DFT results

HSE06 run on Sr2CaO3 (P-3m1, trigonal), nitrogen incorporated on the oxygen sublattice (next to 3 Ca and 3 Sr), -2.4% (0001) biaxial strain ({111} of the parent cubic lattice), 1 out of 12 replaced finished: computed maximum gap around the Fermi energy = 2.820 eV, computed highest occupied to lowest unoccupied eigenvalue gap = 0.000 eV, largest on-site spin moment = 0.601 Bohr magnetons
LDA run on Al4GeO8 (C2/m, monoclinic), zinc incorporated on the aluminum sublattice (4-fold site), with 25% zinc (remark: doubtful: the moment doesn't fit the electron count, so bands are partly filled on this k-mesh) finished: computed maximum gap around the Fermi energy = 3.075 eV, computed highest occupied to lowest unoccupied eigenvalue gap = 0.000 eV
PBE0 run on TiSiC2 (P3m1), Zr substituting for Ti (site 1 of 2), 1 in 8 finished: computed maximum gap around the Fermi energy = 2.403 eV, computed highest occupied to lowest unoccupied eigenvalue gap = 2.403 eV
PBE+D3(BJ) run on SnPtS4 (P2/m, monoclinic), chlorine incorporated on the sulfur sublattice (next to 1 Pt and 2 Sn), sublattice concentration 1/16 finished: computed maximum gap around the Fermi energy = 0.533 eV, computed highest occupied to lowest unoccupied eigenvalue gap = 0.000 eV
PBE run on R-phase bismuth iron oxide, neutral antisite bismuth on the iron sublattice, supercell of 30 atoms finished: computed maximum gap around the Fermi energy = 0.435 eV, computed highest occupied to lowest unoccupied eigenvalue gap = 0.435 eV
HSE06@PBE run on zinc monoselenide finished: computed maximum gap around the Fermi energy = 2.385 eV, computed highest occupied to lowest unoccupied eigenvalue gap = 2.385 eV [experiment: band gap 2.6 eV (0 K)]
PBE run on argutite (germanium(IV) oxide) finished: computed maximum gap around the Fermi energy = 1.622 eV, computed highest occupied to lowest unoccupied eigenvalue gap = 1.622 eV [experiment: band gap 4.68 eV (rutile, 10 K, optical absorption)]
PBEsol run on GeSi3O8 (Cmmm, orthorhombic), nitrogen incorporated on the oxygen sublattice (site 3 of 3), sublattice concentration 1/32 finished: computed maximum gap around the Fermi energy = 3.204 eV, computed highest occupied to lowest unoccupied eigenvalue gap = 0.545 eV
HSEsol run on InGaAlAs3 (Cm) finished: computed maximum gap around the Fermi energy = 1.463 eV, computed highest occupied to lowest unoccupied eigenvalue gap = 1.463 eV
PBE run on In2SbI, two-dimensional crystal finished: computed maximum gap around the Fermi energy = 0.879 eV, computed highest occupied to lowest unoccupied eigenvalue gap = 0.879 eV
HSEsol run on Mg2TiGeO6 (R3, rhombohedral), gallium incorporated on the germanium sublattice, sublattice concentration 1/4 finished: computed maximum gap around the Fermi energy = 4.625 eV, computed highest occupied to lowest unoccupied eigenvalue gap = 0.000 eV, total magnetic moment per cell = 1 Bohr magnetons, largest on-site spin moment = 0.142 Bohr magnetons
PBE0@PBE run on 2H-tungsten(IV) telluride finished: computed maximum gap around the Fermi energy = 1.842 eV, computed highest occupied to lowest unoccupied eigenvalue gap = 1.842 eV [experiment: WTe2 (1T'): band gap 0.06 eV (monolayer, film, epitaxial, approximate, spin-orbit gap, STS and ARPES)]
HSE06@PBE run on Zn3GeO4 (R3m, rhombohedral) finished: computed maximum gap around the Fermi energy = 1.256 eV, computed highest occupied to lowest unoccupied eigenvalue gap = 1.256 eV
PBE run on MgZnO2 (Amm2, orthorhombic), aluminum incorporated on the zinc sublattice, 25% Al doping, -0.5% biaxial strain in the (10-10) plane finished: computed maximum gap around the Fermi energy = 1.363 eV, computed highest occupied to lowest unoccupied eigenvalue gap = 0.000 eV [experiment: MgZnO2 (alloy, P63mc): band gap 4.5 eV (film)]
HSE06@PBE run on La2TaNbO8 (P2, monoclinic), yttrium incorporated on the lanthanum sublattice (site 1 of 2), sublattice concentration 1/4 finished: computed maximum gap around the Fermi energy = 5.537 eV, computed highest occupied to lowest unoccupied eigenvalue gap = 5.537 eV
HSE06@PBE run on W3MoS2Se6 (Cm, monoclinic) finished: computed maximum gap around the Fermi energy = 1.353 eV, computed highest occupied to lowest unoccupied eigenvalue gap = 1.353 eV